First-principles data

formula & space group & functional & remark & bulk modulus B [GPa] & experiment \\
\hline
tetragonal Yb$_{2}$H$_{2}$BrCl & No. 99 & HSE06 & - & 18 & - \\
Pt2Ni2CuRu3 & I4mm & PBEsol & - & 271 & - \\
tetragonal YRh$_{2}$Ga$_{2}$ & No. 129 & PET-OMAD-S (machine-learned potential) & - & 133 & - \\
monoclinic PbCdSn$_{2}$Se$_{2}$S$_{2}$ & No. 12 & r2SCAN & - & 40 & - \\
ScSeS & C2/m & PBEsol & - & 54 & - \\
rhombohedral Sn$_{2}$Si$_{4}$CGe$_{5}$ & No. 146 & MACE-MPA-0 (machine-learned potential) & - & 54 & - \\
tetragonal MgGa$_{2}$GeN$_{4}$ & No. 121 & PBEsol & - & 173 & - \\
tetragonal SrMgPd$_{2}$Ga & No. 119 & PBEsol & - & 73 & - \\
tetragonal FePd$_{3}$ & No. 139 & PET-OMat-S (machine-learned potential) & - & 138 & FePd3 (atomically ordered cubic (Cu3Au type), Pm-3m): bulk modulus 183 GPa (high-pressure powder neutron diffraction) \\
BaSbP2 & C2/m & MACE-MPA-0 (machine-learned potential) & - & 32 & - \\
Ag2Cu3In & Cm & r2SCAN & doubtful: it relaxed to a cell whose proportions differ from the given one's by over 8% & 113 & - \\
rhombohedral Hf$_{3}$TaSb$_{4}$ & No. 146 & PET-OMat-S (machine-learned potential) & - & 114 & - \\
PbZrO3 & R3c & HSE06 & doubtful: two programs disagree under PBEsol & 75 & PbZrO3 (orthorhombic (I), Pbam): bulk modulus 154 GPa (Birch-Murnaghan fit with K' fixed at 4, high-pressure X-ray diffraction) \\
Ta6Co7 & R-3m & PBEsol & - & 256 & - \\
monoclinic Sn$_{2}$Ni$_{4}$SeS$_{5}$ & No. 8 & r2SCAN & - & 63 & - \\
Ca4Fe4P4CN3 & I4mm & PET-OMat-S (machine-learned potential) & - & 127 & - \\